In5GaAsBi5 (Pmm2, orthorhombic) by r2SCAN+D3(BJ) (remark: doubtful: the average over energy may be far from the value at the Fermi level itself, and can even change the other way) → electronic DOS in a window of about ±0.4 eV centered on the Fermi energy 0.292 states/eV per atom
baddeleyite-type HfO2 by SevenNet-l3i5+D3(BJ) (machine-learned potential) → Hill-averaged shear modulus GH 95.04 GPa, aggregate Young's modulus Y (VRH) 243.4 GPa, ΔE relative to Pca21 -18.86 meV per atom, ν (Hill average) 0.280, speed of sound (longitudinal, polycrystalline) 5.540 km s⁻¹, speed of sound (shear waves, polycrystal) 3.061 km s⁻¹ [lab value: shear modulus 109.2 GPa (powder, sonic resonance at room temperature), Young's modulus 283.6 GPa (powder, sonic resonance at room temperature); HfO2 (phase not stated): Poisson's ratio 0.25 (bulk value)]
HgZnS2 (P3m1), +1% biaxial strain in the (10-10) plane, other dimensions held by PET-OMAD-S+D3(BJ) (machine-learned potential) → strain energy per atom 2.205 meV per atom, mean in-plane normal stress in the tension-positive convention 1.591 GPa
MgAg2In (Fm-3m, cubic) by DFT (PBE) → lattice parameter a 6.766 angstrom, mass density 7.611 g/cc, mean nearest-neighbour distance 2.930 angstrom
HfRuTi2O8 (P422) by DFT (PBE) → volume per atom 10.1 Å^3/atom
Li2AgHF2 (P-3m1, trigonal) by PBE+D3(BJ) (remark: doubtful) → electronic DOS in a window of about ±0.2 eV centered on the Fermi energy 0.059 states/eV per atom
Li4GeO4 (P-1, triclinic), at the lattice parameters of Li4SiO4 by PBE0@PBE → theoretical Eg 6.70 eV
Al3InN4 (Pm-3m, cubic) by WC → volume per atom 9.8 Å^3/atom
Ga2AlSb3 (Cm, monoclinic) by DFT (PBE) → volume per atom 30.0 Å^3/atom
hcp Co (P63/mmc) by DFT (PBE) → lattice parameter a 2.493 angstrom, lattice constant c 4.024 angstrom, mass density 9.034 g/cc, mean nearest-neighbour distance 2.474 angstrom [lab value: a = 2.51, c = 4.07 Å (hcp), density 8.7 g/cm³ (293 K)]
Pb2SnNbO6 (P4/mmm, tetragonal) by DFT (LDA) → E_form -1.99 eV per atom
MgZnSn2O6 (R3, rhombohedral), at p = 8 GPa by PBE+U → theoretical smallest direct gap 2.632 eV
GaAlSb2 (P3m1, trigonal), (11-20) plane strained biaxially by +2%, remaining dimensions unchanged by MACE-MPA-0 (machine-learned potential) (remark: without LO-TO splitting) → highest-frequency Γ mode without LO–TO splitting 263 1/cm
rock salt YAs (Fm-3m, cubic) by DFT (PBE) → electronic DOS in a window of about ±0.2 eV centered on the Fermi energy 0.111 states/eV per atom
InGa3Se3S (P3m1), +4.5% uniaxial strain along [1-100] by PET-MAD-S 1.6+D3(BJ) (machine-learned potential) → volume per atom 25.3 Å^3/atom
YLuSi2O7 (C2, monoclinic), +1.6% axial strain along [001] at fixed cross-section by DFT (PBEsol) → theoretical smallest direct gap 4.707 eV
CaPbZr2O6 (Amm2) by DFT (PBEsol) (remark: doubtful) → me* 0.77 m0
Li2Cd2NSb (R3m, rhombohedral) by PET-OMat-S (machine-learned potential) → frequency of the lowest Γ-point optical mode (negative values denote imaginary frequencies) -90.26 1/cm
NiFe (C2/m, monoclinic) by rSCAN → magnetic moment 1.75 μ_B/atom [lab value: Fe0.5Ni0.5 (alloy, Fm-3m): saturation moment per atom 1.69 μB (experimental value quoted from Swartzendruber et al.)]
wurtzite CdSe (P63mc), +3% uniaxial strain along [11-20], other dimensions held by MACE-MPA-0+D3(BJ) (machine-learned potential) → strain energy per atom 4.721 meV per atom, axial stress under uniaxial loading (tensile positive) 1.715 GPa
Ag2Cu2Al (R3m, rhombohedral), uniaxially strained by +1.2% along [0001] by DFT (PBE) (remark: doubtful: the k-mesh, or the interpolation on it, may be too coarse) → electronic DOS in a window of about ±0.2 eV centered on the Fermi energy 0.286 states/eV per atom
LiNaTa2O6 (P4/mmm, tetragonal) by DFT (PBE) → volume per atom 12.5 Å^3/atom
WO3 (P4/nmm), +1.5% biaxial strain in the (001) plane, other dimensions held by DFT (PBEsol) → mean nearest-neighbour distance 1.853 angstrom, shortest O nearest-neighbour distance 1.780 angstrom, maximum first-shell O–neighbour separation r_max 1.925 angstrom
AlGaHfMoO8 (Cm, monoclinic), -1.2% biaxial strain parallel to (010) by DFT (r2SCAN) → theoretical Eg 1.98 eV